First-principles data

Formula, Space group, Case, expt., Method, Remark, Volume [A^3/atom]
SnCdTe2, "P-6m2, hexagonal", external pressure of 2 GPa, -, rev-vdW-DF2, -, 34.8
Pd3Rh3SbBi5, "Cm, monoclinic", -1.2% uniaxial deformation along [010], -, MACE-MPA-0 (machine-learned potential), -, 21.9
Hf3Pt, "P63/mmc, hexagonal", external pressure of 5 GPa, -, GGA-PBE, -, 19.2
Cs4HfTiCl12, R-3m, at 4 GPa, -, GGA-PBEsol, -, 25.0
Hg5S3Te2, "I-4m2, tetragonal", -, -, GGA-PBE, -, 30.7
BaTaO3, "Pm-3m, cubic", -, -, r²SCAN, -, 13.8
Fe2CoNi, Pmmm, +0.5% uniaxial strain along [010], -, DFT-LDA, doubtful, 10.0
hexagonal close-packed zinc metal, -, -, volume = 15.21 Å³/atom (diffraction), DFT-LDA, -, 13.6
Cr3In2, R-3m, -, -, PET-OMat-S (machine-learned potential), -, 16.4
B1 sodium fluoride, -, -, "volume = 12.44 Å³/atom (303 K, diffraction)", MACE-MPA-0 (machine-learned potential), -, 13.3
Mg2Cd2Zn3O7, "R3m, rhombohedral", (0001)-plane biaxial strain: +2.4%, -, BLYP+D3, -, 14.2
LiInO2, P4/mmm, at 10 GPa, -, vdW-DF2, -, 10.7
wurtzite InP, P63mc, -, InP (F-43m): volume = 25.41 Å³/atom (diffraction), revPBE, -, 27.1
AlIn3N2As2, "Pm, monoclinic", -2.25% uniaxial deformation along [100], -, GGA-PBEsol, -, 18.8
MgZnO2, "Cm, monoclinic", -, -, GGA-PBEsol, -, 11.9
MnSb, P63/mmc, -, volume = 21.26 Å³/atom (diffraction), GGA-PBE, -, 20.3